When NiV2O6 (Cmmm) is calculated with r2SCAN meta-GGA, the energy of formation is -2.18 eV per atom.
We ran MACE-MPA-0 (machine-learned potential) on FePd (Pmma) and found that its lowest optical phonon at the zone centre (negative if imaginary) is 93.19 cm⁻¹.
We ran HSE06 hybrid DFT on stannous chloride (P63mc, hexagonal) and found that its computed band gap is 3.18 eV. When SnCl2 (Pnma) is measured, the band gap is 3.9 eV.
When ZnGe2O5 (P-1, triclinic) is calculated with BLYP+D3(BJ), the computed smallest direct gap is 2.213 eV.
We ran N12 on Sc3GeN (Pm-3m, cubic) and found that its Poisson's ratio (Hill average) is 0.215, its longitudinal speed of sound in a polycrystal is 7.237 km/s, its transverse speed of sound in a polycrystal is 4.359 km/s and its elastic Debye temperature is 571.6 K.
We ran DFT (PBEsol) on CoMn3V2Ge2 (R3m, rhombohedral) (remark: without LO-TO splitting) and found that its top optical phonon is 322 cm⁻¹.
We ran vdW-DF2 on NbFeF6 (Fm-3m, cubic) ((001)-layered antiferromagnetic order) and found that its density of states within about 0.4 eV of the Fermi level is 0.614 states/eV per atom and its largest spin moment on one atom is 3.556 μB.
When VMgO3 (Cmcm, orthorhombic) ((100) biaxial strain, ε = +0.8%) is calculated with PBEsol+DMFT, the largest lasting moment of a d shell in the paramagnet is 1.012 μB and the largest instantaneous moment of a d shell is 1.585 μB.
We ran DFT (PBEsol) on FeZr4N2 (Cmcm, orthorhombic) (spin-polarized, FM) and found that its energy of formation is -1.22 eV per atom.
We ran MACE-MPA-0 (machine-learned potential) on PbSnSe3 (P4/mbm) and found that its energy of formation is -0.24 eV per atom.
We ran r2SCAN meta-GGA on Hg2KCl5 (Immm, orthorhombic) (remark: doubtful) and found that its hole mass (harmonic mean over directions) is 2.624 m_e.
When SnNiRe (P-43m, cubic) is calculated with rMS-RPBEl (remark: doubtful: it includes the strain energy of another functional's geometry), the energy of formation is 0.48 eV per atom.
When Pt7Ni2 (Fmmm, orthorhombic) is calculated with HSE06 hybrid DFT, the computed band gap is 0.00 eV.
We ran PET-MAD-S 1.6 (machine-learned potential) on TaCsH6 (R-3, rhombohedral) (remark: doubtful) and found that its energy of formation is 0.40 eV per atom.
When NbFePb2O6 (Fm-3m, cubic) (+1.6% [110] uniaxial strain) is calculated with DFT (PBEsol) (remark: not the ground state), the spin polarisation near the Fermi level is 0.72 %, the largest spin moment on one atom is 3.882 μB, the energy relative to the unstrained cell is 1.489 meV/atom and the uniaxial stress, positive in tension is 2.646 GPa. Experiment gives unstrained PbFe0.5Nb0.5O3 (alloy, rhombohedral perovskite, R3) an ordered moment of 0.8 μB (polycrystal, for Fe, 77 K, neutron diffraction).
When Co3Re (P63/mmc, hexagonal) is calculated with PBEsol+DMFT, the largest lasting moment of a d shell in the paramagnet is 0.245 μB, the largest instantaneous moment of a d shell is 1.475 μB and the mass enhancement of the quasiparticles is 1.480.
We ran PET-MAD-S 1.6 (machine-learned potential) on Ti4HfN (C2/c, monoclinic) ((010) biaxial strain, ε = +1.2%) and found that its energy relative to the unstrained cell is 3.170 meV/atom and its mean in-plane stress, positive in tension is 2.645 GPa.
We ran AM05 on InK4BrCl4 (Cm, monoclinic) (remark: doubtful) and found that its mean electron mass is 0.63 electron masses.
When FeB4 (Pnnm) (+1% uniaxial strain along [010]) is calculated with DFT (PBEsol), the volume is 7.1 Å³ per atom. Experiment gives unstrained FeB4 (Pnnm) a volume of 7.28 Å³/atom (diffraction).
We ran MGGAC on WCo3 (P4/mmm) and found that its density of states within about 0.2 eV of the Fermi level is 0.680 states/eV per atom, its spin polarisation near the Fermi level is -27.69 % and its largest spin moment on one atom is 1.910 μB.
We ran MACE-MPA-0 (machine-learned potential) on Al5P2As2Sb (C2) and found that its elastic Debye temperature is 390.6 K.
When TlLaS2 (P2/m, monoclinic) (P2/m site ordering, fraction of unlike pairs = 67%) is calculated with HSE06 hybrid DFT, the density of states within about 0.4 eV of the Fermi level is 0.217 states/eV per atom.
When GaZnTiMg (Pmmm, orthorhombic) is calculated with HSE12, the density of states within about 0.2 eV of the Fermi level is 0.274 states/eV per atom and the mean Fermi velocity is 7.640 10⁵ m/s.
We ran r2SCAN+D3(BJ) on A7 phosphorus ((0001) biaxial strain, ε = -2%) and found that its strain normal to the (0001) plane is 1.482 %.